Calculations on Ir₂CuZn (P4mm) (+1.5% uniaxial strain along [100]) with hybrid DFT (HSE06) yield an average volume per atom of 14 Å³ per atom. Experiment gives unstrained AgSnF6 (P-1) a volume of 14.73 Å³/atom (diffraction). With DFT (r2SCAN), we obtain for AgSnF₆ (P1̄) (+1.5% biaxial strain in the (001) plane) (remark: doubtful: two programs disagree under PBEsol) an average volume per atom of 15 Å³ per atom. Calculations on Ti₃Fe₂Zn (P4/mmm) (at 5 GPa) with rMS-RPBEl yield an average volume per atom of 13 Å³ per atom. With DFT-PBEsol, we obtain for Li2NaInCl6 (R3) an average volume per atom of 22 Å³ per atom. With PET-OMAD-S (machine-learned potential), we obtain for SiSSe (I2₁2₁2₁) an average volume per atom of 24 Å³ per atom. Calculations on BeScAlSe₄ (I4̄) with BEEF-vdW yield an average volume per atom of 25 Å³ per atom. Calculations on CsLiZrF₆ (P312) with DFT (LDA) yield an average volume per atom of 17 Å³ per atom. When AuGa (Pnma) is measured, the volume is 17.14 Å³/atom (diffraction). With DFT-PBEsol, we obtain for AuGa (P-6m2) an average volume per atom of 19 Å³ per atom. With SevenNet-l3i5 (machine-learned potential), we obtain for Ni₃InSn₂ (R32) an average volume per atom of 18 Å³ per atom. Calculations on ordered Ta₀.₂₅Nb₀.₇₅Mo (Pmm2) with PET-OMAD-S (machine-learned potential) yield an average volume per atom of 17 Å³ per atom. In experiments on unstrained P3N5 (Imm2), the volume is 9.25 Å³/atom (diffraction). With DFT-PBEsol, we obtain for γ-P₃N₅ (Imm2) (-2% uniaxial strain along [100]) an average volume per atom of 9 Å³ per atom. Calculations on ordered Mg₀.₂₅Cd₀.₂₅Zn₀.₅Te (P4̄2m) with DFT (LDA) yield an average volume per atom of 30 Å³ per atom.